Computed values

Ga$_5$N$_4$Ti$_8$ (P$\bar{6}$m2); PBEsol; shear modulus: 101 GPa; Young's modulus: 251 GPa
hafnium ditelluride (HfTe$_2$) (P6$_3$mc); r2SCAN+D4; shear modulus: 15 GPa; Young's modulus: 37 GPa
Be$_6$Ni$_5$ (Immm); r2SCAN; shear modulus: 92 GPa; Young's modulus: 234 GPa
perovskite AlCTi$_3$; r2SCAN; shear modulus: 109 GPa; Young's modulus: 266 GPa; vs expt.: shear modulus 83.4 GPa (powder), Young's modulus 208.9 GPa (powder)
TlAgI2 (I4/mcm); r2SCAN; shear modulus: 9 GPa; Young's modulus: 23 GPa
Al$_3$F$_{22}$Ga$_5$ (P1); r2SCAN+rVV10; shear modulus: 50 GPa; Young's modulus: 108 GPa
GaGeH$_3$CO$_3$ (P$\bar{3}$1c); r2SCAN+D4; shear modulus: 20 GPa; Young's modulus: 50 GPa
Ge$_6$Pt$_{11}$ (P$\bar{4}$m2); PBEsol; shear modulus: 44 GPa; Young's modulus: 122 GPa
NiP$_6$W (C2/m); r2SCAN; shear modulus: 69 GPa; Young's modulus: 173 GPa
Nb$_2$S$_6$TiY (P6$_3$22); r2SCAN; shear modulus: 54 GPa; Young's modulus: 133 GPa
AlB$_4$ (Pnma); r2SCAN; shear modulus: 113 GPa; Young's modulus: 282 GPa
F$_2$Hf$_6$O$_{11}$ (P$\bar{1}$); r2SCAN; shear modulus: 71 GPa; Young's modulus: 174 GPa